Computed values

w-BN (P63mc), +0.75% biaxial strain in the (0001) plane by GFN1-xTB (tight binding) → volume 6.0 Å³/atom; vs observed: unstrained BN (F-43m): volume = 5.91 Å³/atom (diffraction)
CdMnSe2 (Cm), +0.75% uniaxial strain along [001] by PBEsol → volume 25.9 Å³/atom
hexagonal ScAgO3 (P63cm) by TPSS → volume 12.5 Å³/atom
InB5N6 (R32) by PBE+D3(BJ) → volume 10.1 Å³/atom
tetragonal Ba2NbSnO6 (P4/mmm), at 15 GPa by r²SCAN → volume 13.0 Å³/atom
orthorhombic ordered CsNbI1.5Br1.5 (Amm2), -0.5% biaxial strain in the (001) plane by SevenNet-l3i5 (machine-learned potential) → volume 40.2 Å³/atom
cubic YCd3 (Fm-3m), at 3 GPa by r²SCAN → volume 21.8 Å³/atom; vs observed: YCd3 (Fm-3m) at ambient pressure: volume = 25.45 Å³/atom (diffraction)
Cd3HgTe4 (P3m1), +0.5% biaxial strain in the (0001) plane by PET-OMAD-S+D3(BJ) (machine-learned potential) → volume 33.2 Å³/atom
cubic Rb3Bi (Fm-3m), at 2 GPa by PBEsol → volume 38.7 Å³/atom
orthorhombic WRe7 (Pmmm) by PET-OMat-S (machine-learned potential) → volume 15.3 Å³/atom
Cu2AuAl (F-43m) by SCAN → volume 13.5 Å³/atom
tetragonal Li2SrTa2Se7 (I4/mmm) by MACE-MPA-0 (machine-learned potential) → volume 23.4 Å³/atom
cubic ordered GaSb0.25As0.75 (P-43m) by LDA → volume 23.6 Å³/atom
orthorhombic Ag3In3Au2 (Pmm2), at 4 GPa by PBE → volume 19.1 Å³/atom
Au4InSb (R3) by PET-OMAD-S (machine-learned potential) → volume 19.6 Å³/atom
cubic ordered Al0.75Ga0.25Sb (P-43m) by PET-OMat-S (machine-learned potential) → volume 30.2 Å³/atom
trigonal Al3As2Sb (P3m1) by WC → volume 24.9 Å³/atom
monoclinic ordered Hf0.5Ti0.5O2 (Pc) by PET-OMAD-S (machine-learned potential) → volume 10.7 Å³/atom
orthorhombic ordered GeS0.8Se0.2 (Immm) by PBE → volume 20.6 Å³/atom
rhombohedral Hf2ZrGeS8 (R3m) by MACE-MPA-0 (machine-learned potential) → volume 19.3 Å³/atom
tetragonal ordered SnSe0.25Te0.75 (P4/mmm) by r²SCAN → volume 31.1 Å³/atom
Al8P7N (R3m) by MACE-MPA-0 (machine-learned potential) → volume 19.4 Å³/atom
BaHfO2S (P4/mmm), at 3 GPa by PBE → volume 18.0 Å³/atom
Heusler TiFe2Sn, -0.5% biaxial strain in the (001) plane by PET-OMAD-S (machine-learned potential) → volume 13.2 Å³/atom; vs observed: unstrained TiFe2Sn (Fm-3m): volume = 14.01 Å³/atom (diffraction)
trigonal ordered Mg0.5Zn0.5S0.75Se0.25 (P3m1) by SevenNet-0 (machine-learned potential) → volume 22.5 Å³/atom
Co2Ni2Al3 (R-3m), +2.4% biaxial strain in the (0001) plane by PBEsol → volume 12.4 Å³/atom
monoclinic ordered Si2.5Ge0.5Sb4 (Cc) by PET-MAD-S 1.6 (machine-learned potential) → volume 30.2 Å³/atom
trigonal ordered Si0.5Ge0.25Sn0.25 (P3m1) by PET-MAD-S 1.6 (machine-learned potential) → volume 24.3 Å³/atom
tetragonal SrPbSnTiO6 (I-4), +1.5% biaxial strain in the (100) plane by LDA → volume 12.4 Å³/atom
rhombohedral YTaAg2Cu8 (R3m), -2% biaxial strain in the (0001) plane by SevenNet-l3i5 (machine-learned potential) → volume 14.1 Å³/atom
hexagonal NbMnSi (P-62m), -3% biaxial strain in the (0001) plane by PBEsol → volume 13.2 Å³/atom; vs observed: unstrained NbMnSi (P-62m): volume = 14.07 Å³/atom (diffraction)
PbPtCl6 (R-3m) by SevenNet-l3i5 (machine-learned potential) (remark: doubtful: it relaxed to a cell whose proportions differ from the given one's by over 8%) → volume 31.8 Å³/atom